Calculated properties

At the B1WC level, In2Ga2PSb3 (Cm, #8) (pressurized to 6 GPa) shows a calculated VBM–CBM gap of 1.2 eV.

At the GGA-PBEsol level, Ba3Hf2S7 (I4/mmm, #139) shows a calculated VBM–CBM gap of 0.6 eV.

At the HSE06 hybrid DFT level, Rh3NiGa2 (P2/m, #10) (keeping the Rh3PtGa2 lattice) shows a calculated VBM–CBM gap of 0.0 eV.

At the DD-PBE0 level, Ga3AlN4 (Amm2, #38) shows a calculated VBM–CBM gap of 3.6 eV. In the lab, Al0.25Ga0.75N (alloy) shows an optical gap of 4.2 eV (film, nanostructure, 10 K, approximate absorption edge, waveguide layer in GaN quantum dot heterostructure, photoluminescence excitation).

According to HISS, Ga2TeSH2 (P1, #1) has a calculated VBM–CBM gap of 2.5 eV.

At the DD-r2SCANH level, BaAu2SiTe3Se (P1) (+0.8% uniaxial strain along [100]) shows a calculated VBM–CBM gap of 1.7 eV.

According to WC, calcium hexafluorosilicate (R-3, #148) has a calculated VBM–CBM gap of 8.0 eV.

At the HISS+SOC level, InAlP2 (I-42d, #122) ((001) in-plane biaxial strain of +3%) shows a calculated VBM–CBM gap of 2.3 eV. Measurements on Al0.5In0.5P (alloy, F-43m) find a smallest direct gap of 2.69 eV (film, 5 K).

At the HSE06 hybrid DFT level, Na2ZnPbSeS3 (Cm, #8) shows a calculated VBM–CBM gap of 1.2 eV.

At the B1WC level, RbKO2 (C2/c, #15) (+0.75% [001] uniaxial strain) shows a calculated VBM–CBM gap of 3.6 eV.

At the HSE06 hybrid DFT level, LaCuTe (P4/nmm) shows a calculated VBM–CBM gap of 0.0 eV.

At the GGA-PBEsol level, ScAl3O6 (P-6m2, #187) (keeping the ScGa3O6 lattice) shows a calculated VBM–CBM gap of 2.5 eV.

At the HISS level, Sc2PBi (P63/mmc) (at 1.5 GPa) shows a calculated VBM–CBM gap of 0.0 eV.

According to r2SCAN+rVV10, SrPbCu2O2Te2 (P3m1, #156) has a calculated VBM–CBM gap of 0.0 eV.

At the EV93 level, potassium hexafluorotantalate (R-3, #148) shows a calculated VBM–CBM gap of 6.8 eV.

According to RS-DDH, MgZn5Te6 (Pmm2, #25) has a calculated VBM–CBM gap of 2.3 eV.

According to M11, K2HgSiSe4 (I-42m, #121) (uniaxially strained by +2.4% along [001], zero transverse strain) has a calculated VBM–CBM gap of 6.8 eV.

According to HSE06 hybrid DFT, Ca2Ag3La (P4/mmm, #123) (keeping the Ca2Mg3La lattice) has a calculated VBM–CBM gap of 0.0 eV.

According to HSE06 hybrid DFT, V2Os3 (I4/mmm, #139) has a calculated VBM–CBM gap of 0.0 eV.

According to HSE06 hybrid DFT, RuFeO3 (Amm2, #38) (remark: not the ground state; doubtful) has a calculated VBM–CBM gap of 0.8 eV.

According to r2SCAN+SOC, Na2TiCrS4 (P2/m, #10) has a calculated VBM–CBM gap of 0.0 eV.

According to HISS, WC-type molybdenum phosphide has a calculated VBM–CBM gap of 0.0 eV. Experimentally, it has a band gap of 0 eV (a metal, no gap).

According to GGA-PBEsol, LuGaO3 (Imma, #74) (keeping the LuAlO3 lattice) has a calculated VBM–CBM gap of 4.4 eV.

At the HSE12 level, IrNi (Pm-3m, #221) shows a calculated VBM–CBM gap of 0.0 eV.